{"formula": "Cu2SrO3", "sg": "Cmmm, No. 65", "case": "-1% biaxial strain parallel to (001)", "xc": "RPBE", "average volume per atom [Å^3/atom]": 14.2}
{"formula": "InTlSSe", "sg": "P4/mmm, No. 123", "case": "+1.2% biaxial strain parallel to (100)", "xc": "PET-MAD-S 1.6 (machine-learned potential)", "average volume per atom [Å^3/atom]": 25.2}
{"formula": "ordered InSb0.2As0.8", "sg": "I-4m2, No. 119", "xc": "PET-OMat-S (machine-learned potential)", "average volume per atom [Å^3/atom]": 31.0}
{"formula": "Al6NiCoRu", "sg": "P3m1, No. 156", "xc": "PBE", "average volume per atom [Å^3/atom]": 15.8}
{"formula": "Cu5Ge2", "sg": "R-3m, No. 166", "case": "-1.2% biaxial strain parallel to (0001)", "xc": "PET-MAD-S 1.6 (machine-learned potential)", "average volume per atom [Å^3/atom]": 13.2}
{"formula": "GeSiO4", "sg": "P21", "case": "at 3 GPa", "xc": "PBEsol", "average volume per atom [Å^3/atom]": 12.8}
{"formula": "W2Ta4HfC7", "sg": "R3m, No. 160", "case": "+0.75% biaxial strain parallel to (0001)", "xc": "PBEsol", "average volume per atom [Å^3/atom]": 11.0}
{"formula": "ZrNb4CN4", "sg": "R3m, No. 160", "case": "at p = 7.5 GPa", "xc": "r2SCAN", "average volume per atom [Å^3/atom]": 10.8}
{"formula": "AgLiCl2", "sg": "R-3m, No. 166", "case": "ε_[0001] = -1%, uniaxial", "xc": "PBEsol", "average volume per atom [Å^3/atom]": 18.4}
{"formula": "PbCs2Se3", "sg": "C2/m, No. 12", "case": "at p = 3 GPa", "xc": "WC", "average volume per atom [Å^3/atom]": 33.1}
{"formula": "SrFCl", "sg": "F-43m, No. 216", "xc": "LDA", "average volume per atom [Å^3/atom]": 21.3, "experimental value": "SrFCl (P4/nmm): volume 19.74 Å³/atom (diffraction)"}
{"formula": "SnBaO2S", "sg": "P4/mmm, No. 123", "case": "at p = 3 GPa", "xc": "LDA", "average volume per atom [Å^3/atom]": 17.1}
{"formula": "W2CdZnO8", "sg": "P2, No. 3", "case": "ε_[100] = -1.6%, uniaxial", "xc": "SevenNet-l3i5 (machine-learned potential)", "average volume per atom [Å^3/atom]": 12.4}
{"formula": "Al6WNb", "sg": "Cmmm, No. 65", "xc": "PBEsol", "average volume per atom [Å^3/atom]": 15.2}
{"formula": "TaNb3As2Bi2", "sg": "Pmm2", "case": "+1.5% uniaxial strain along [001]", "xc": "PBEsol", "average volume per atom [Å^3/atom]": 19.9}
{"formula": "Na4AgInH8", "sg": "Cmmm", "xc": "WC", "remark": "doubtful: it relaxed to a cell whose proportions differ from the given one's by over 8%", "average volume per atom [Å^3/atom]": 14.1}
{"formula": "Li4SbNi3O8", "sg": "R-3m", "xc": "PBE+U", "average volume per atom [Å^3/atom]": 9.4}
{"formula": "AlGaIn2N4", "sg": "P3m1, No. 156", "xc": "GFN1-xTB (tight binding)", "average volume per atom [Å^3/atom]": 15.0}
{"formula": "Ni3MgO4", "sg": "R-3m, No. 166", "case": "-1.2% biaxial strain parallel to (11-20)", "xc": "PET-OMat-S (machine-learned potential)", "average volume per atom [Å^3/atom]": 9.3}
{"formula": "Ga3SbAs2", "sg": "I-4m2", "xc": "LDA", "average volume per atom [Å^3/atom]": 24.0}
{"formula": "GaCuK2Br6", "sg": "Fm-3m, No. 225", "case": "at p = 3 GPa", "xc": "PET-OMat-S (machine-learned potential)", "average volume per atom [Å^3/atom]": 26.7}
{"formula": "CuPt-ordered InP0.5As0.5", "xc": "PBEsol", "average volume per atom [Å^3/atom]": 26.8}
{"formula": "cubic antiperovskite Ca3NBi", "xc": "SevenNet-0 (machine-learned potential)", "average volume per atom [Å^3/atom]": 23.8, "experimental value": "volume 23.36 Å³/atom (diffraction)"}
{"formula": "ordered Ga0.25Al0.75N", "sg": "R-3m, No. 166", "case": "-0.75% biaxial strain parallel to (11-20)", "xc": "PBE", "average volume per atom [Å^3/atom]": 8.6}
{"formula": "MoIrO5", "sg": "Amm2, No. 38", "xc": "MACE-MPA-0 (machine-learned potential)", "average volume per atom [Å^3/atom]": 13.6}
{"formula": "CuPt-ordered Ga2AsSb", "sg": "R3m", "case": "-1% uniaxial strain along [0001]", "xc": "PBE", "average volume per atom [Å^3/atom]": 27.2}
{"formula": "ordered CdSe0.25Te0.75", "sg": "P3m1, No. 156", "case": "-1% biaxial strain parallel to (0001)", "xc": "PBEsol", "average volume per atom [Å^3/atom]": 32.3}
{"formula": "D019 Ti3Ga", "sg": "P63/mmc", "xc": "PET-OMAD-S (machine-learned potential)", "average volume per atom [Å^3/atom]": 15.7, "experimental value": "volume 16.54 Å³/atom (diffraction)"}
{"formula": "ordered Hf0.125Ti0.875Si", "sg": "Cm, No. 8", "case": "ε_[010] = -0.8%, uniaxial", "xc": "LDA", "average volume per atom [Å^3/atom]": 14.5}
{"formula": "TiPbO3", "sg": "R3m, No. 160", "xc": "PBEsol", "average volume per atom [Å^3/atom]": 12.3, "experimental value": "TiPbO3 (P4mm): volume 12.63 Å³/atom (diffraction)"}
{"formula": "SnSiO4", "sg": "C2221", "xc": "MACE-MPA-0 (machine-learned potential)", "average volume per atom [Å^3/atom]": 17.9}
{"formula": "Nb5Ge3", "sg": "I4/mcm, No. 140", "xc": "CHGNet 0.3.0 (machine-learned potential)", "average volume per atom [Å^3/atom]": 17.1}